Simulation summary

At the SevenNet-0 (machine-learned potential) level, AlBa$_{2}$Mg$_{3}$ in R-3m, no. 166 shows a volume per atom of 31.1 Å3/atom. When AlBa2Mg3 (P63/mmc) is measured, the volume is 29.41 Å³/atom (293 K, diffraction).

According to PBEsol, Cu4SO3 in I-42m has a volume per atom of 12.2 Å3/atom.